DFT results

## RbCoO2 (space group C222)
r²SCAN+U results
max. atomic moment: 2.76 Bohr magnetons
spontaneous magnetization: 0.13 T
energy change from FM to the most stable non-FM ordering: -245.5 meV per magnetic atom

## K3NbTe2S2 (space group Fmm2)
HSE results
theoretical lowest direct bandgap: 2.04 eV

## NaPtAs (space group P2_13)
r²SCAN results
crystal density: 7.25 g/cc
cohesive energy Ec: 3.76 eV/atom
N(EF): 0.189 per eV per atom

## Ruddlesden–Popper Sr2FeO3F
r²SCAN linear response, Monte Carlo results
antiferromagnetic ordering temperature T_N from linear-response exchange parameters: 396 K
observed: Sr2FeO3F (K2NiF4 type): Néel temperature = 358 K

## BaFeAs2 (space group P21/m)
r²SCAN results
cell volume per atom: 25 Å³/atom

## CsFe2F7 (space group Pmma)
r²SCAN+U results
ΔEf: -2.8 eV/atom

## Mn3CoSi (space group P2_13)
r²SCAN+rVV10 results
cell volume per atom: 12 Å³/atom

## ErIr2Si (space group I41/amd), no spin
GGA-PBE results
compression modulus: 179 GPa

## Cs2TlCrCl6 (space group Fm-3m)
r²SCAN+U+rVV10 results
cell volume per atom: 30 Å³/atom

## Ba2MgF6 (space group P-3m1)
r²SCAN results
crystal density: 5.34 g/cc
cohesive energy Ec: 5.30 eV/atom

## CaPd2In (space group Fm-3m)
GGA-PBE results
ΔEf: -0.6 eV/atom

## RbNaTe (space group P4/nmm)
DD-r²SCANH with spin-orbit coupling results
DD-r2SCANH minimum direct gap minus fundamental gap: 0.03 eV

## KIn3Br4 (space group Pm-3m)
HSE results
theoretical lowest direct bandgap: 1.56 eV

## Al5C3N (space group P6_3mc)
GGA-PBE results
crystal density: 2.97 g/cc
E_hull (compound itself excluded from the hull): 49 meV/atom
cohesive energy Ec: 5.44 eV/atom
observed: density = 3.039 g/cm³ (X-ray density, X-ray diffraction)

## Li5FeN3 (space group C2/m)
r²SCAN results
max. atomic moment: 2.48 Bohr magnetons
spontaneous magnetization: 0.00 T
energy change from FM to the most stable non-FM ordering: -190 meV per magnetic atom

## cubic strontium fluoride
HSE results
theoretical lowest direct bandgap: 9.06 eV
crystal density: 4.25 g/cc
observed: density = 4.24 g/cm³ (fluorite)

## CuPt3AuS4 (space group P2_1)
GGA-PBEsol results
magnetic moment: 0.0 μB per atom

## YCr6Ge6 (space group P6/mmm)
GGA-PBE results
theoretical energy gap: 0.0 eV
observed: band gap = 0 eV (a metal, no gap)

## rhombohedral BTO
r²SCANh results
cell volume per atom: 13 Å³/atom
observed: volume = 12.84 Å³/atom (diffraction)

## PbMnF6 (space group R-3)
r²SCAN+U results
magnetic moment: 0.0 μB per atom

## RbPdAuCl4 (space group C2/m)
r²SCAN results
cell volume per atom: 31 Å³/atom

## Al2CO (aluminum monoxycarbide) (space group Pna2_1)
HSE results
theoretical energy gap: 3.9 eV

## Cs2TaO2N (space group Cmcm)
HSEsol results
cell volume per atom: 21 Å³/atom

## AlB2-type calcium diboride
r²SCAN results
magnetic moment: 0.0 μB per atom